First-principles data

rhombohedral AlBi2FeO6 [R3, #146] by LDA+U → computed electronic band gap 1.8 eV
hexagonal Cd3Sc [P63/mmc, #194], Cd_i⁰, supercell of 24 atoms by r²SCAN+rVV10 → average DOS within approximately ±0.4 eV of the Fermi level 0.481 states/eV per atom
hexagonal Ge3W5 [P63/mcm, #193], W_Ge⁰, supercell of 32 atoms by r2SCAN → average DOS within approximately ±0.4 eV of the Fermi level 0.590 states/eV per atom
trigonal Al2C6Ta7Ti [P3m1, #156], N_C (site 2 of 6), 16.7% N doping by r2SCAN → a-axis length 3.117 Å, c-axis lattice parameter 24.10 Å, doped-site bond distance d_avg, averaged over the 6 nearest neighbours 2.200 Å, ΔV_atom/V_atom -0.407 %
GeSSe, I_Se in a sheet, site fraction 1/12 by PBE (remark: doubtful) → work function Φ 5.7 eV
3C-GaP, Ga_i⁰, 32-atom supercell, Ga-rich conditions by SevenNet-l3i5 (machine-learned potential) → defect formation enthalpy ΔH_f 2.4 eV
CNb2Sn MAX phase, N_C, 12.5% N doping by r2SCAN → average DOS within approximately ±0.4 eV of the Fermi level 0.466 states/eV per atom
CdHgAsI [R3m], (11-20) surface, 4.6 Å film by PBE → ionization energy 5.5 eV
(0001) hexagonal Co3Si surface [P63/mmc, #194], 3.9 Å slab by PBEsol → mean NN distance 2.352 Å, film thickness (nucleus to nucleus) 2.059 Å, minimum atomic pair distance r_min 2.338 Å
rhombohedral FNSr2 [R-3m, #166] by PBE → V/N 19 A^3/atom
(11-20) rhombohedral CdPbTe2 surface [R-3m, #166], 6.7 Å slab by RPBE (remark: doubtful: the gap is so narrow that the bands may be crossed or inverted) → computed minimum vertical band gap 0.212 eV
(100) orthorhombic ordered Mg0.5Zn0.5O surface [Cmmm, #65], 3.9 Å slab by rigid-ion Morse (force field) → γ_surf 3.0 J m⁻²
L12 LaSn3 [Pm-3m, #221] by AM05 (remark: doubtful) → average DOS within approximately ±0.4 eV of the Fermi level 0.568 states/eV per atom
(110) tetragonal AgCuTi4 surface [P4/mmm, #123], 4.1 Å slab by EAM (force field) → γ_surf 1.4 J m⁻²
rhombohedral ordered Ga1.5Al0.5O3 [R3, #146] by SevenNet-l3i5 (machine-learned potential) → formation energy from the elements -2.1 eV per atom
(11-20) trigonal ordered Mg0.5Zn0.5Te surface [P3m1, #156], 13.4 Å slab by PBE0@PBE → computed minimum vertical band gap 3.341 eV
Ag [Fm-3m], (111) surface, 11.7 Å film by PBE+D3(BJ) → work function Φ 4.5 eV; vs experimental value: work function = 4.46 eV ((111) face)
(110) zincblende AlP surface, 7.7 Å slab by PBEsol → computed electronic band gap 1.3 eV; vs experimental value: bulk AlP (zincblende, F-43m): band gap = 2.4 eV (indirect)
cubic MoO3 [Pm-3m, #221] by PBE → V/N 14 A^3/atom; vs experimental value: MoO3 (Pnma): volume = 12.69 Å³/atom (diffraction)
(010) orthorhombic AlGa2P3 surface [Imm2, #44], 11.7 Å slab by PBE0@PBE → computed minimum vertical band gap 3.187 eV
GaSb, (10-10)-oriented slab, ~8 Å thick, outermost Sb replaced by P by PBE0@PBE → CBM depth below vacuum 4.1 eV
orthorhombic Be8SbTe7 [Fmm2, #42], two dopants in close proximity by r2SCAN → d_min(Sb–Sb) 3.308 Å
(001) rocksalt OZn surface [Fm-3m, #225], 12.8 Å slab by PBE → ionization energy 5.1 eV; vs experimental value: OZn (P63mc): ionisation energy = 7.82 eV (photothreshold)
BiSbTe3 [R3m], sheet, 3 layers by r²SCAN+rVV10 (remark: doubtful) → CBM depth below vacuum 4.3 eV